CsPbBr₃ (cesium lead bromide) (space group Cmcm), (100) facet, film 4.5 angstroms in thickness | HISS+SOC | IP 6.59 eV [experimental value: CsPbBr3 (orthorhombic perovskite, Pnma): ionisation energy 6.53 eV (film, UPS with fitted band onset)]
As2 Si1 Sr1, (110) thin film, roughly 10 angstroms thick, using the ordered phase's crystallographic axes, outermost arsenic atoms replaced by bismuth | HSE12 | IP 4.77 eV
B1 Mg3 N3 (110) (space group P4/mmm), film 6.5 angstroms in thickness | r2SCAN meta-GGA | IP 3.96 eV
VSCl (space group C2/m), sheet, 2 layers | HSE06+D3(BJ) (remark: doubtful: this k-mesh is coarse for a metal) | IP 6.55 eV
GaAl3BAs5 (space group Imm2), (010) surface, 7.7 Å film | HSE06 hybrid DFT | IP 5.40 eV
Sr2Sc2O5 (space group C2/m), (001) surface, 11.1 Å film | DFT (PBEsol) | IP 5.36 eV
ScBiTe₃ (scandium bismuth telluride), nanosheet | r2SCAN meta-GGA (remark: doubtful) | IP 6.20 eV
Ag1 Ba1 Na1 Se4 Sn1 (100) (space group I4̄), film 14.8 angstroms in thickness | r2SCAN meta-GGA | IP 5.64 eV
LaTaO4 (space group Cmc21), (110) surface, 3.8 Å film | GAM | IP 5.80 eV
Sb6 Se4 Te5 (space group C2/m), nanosheet, 1 monolayer | rVV10 | IP 5.19 eV
Hf2 S5 Se1 Sn1 (space group Cm), nanosheet, layer count 2 | TPSS (remark: doubtful) | IP 6.33 eV
FrInO₂ (francium indium oxide) (space group I4̄2d), (110) facet, film 6.7 angstroms in thickness | r2SCAN+rVV10 | IP 4.67 eV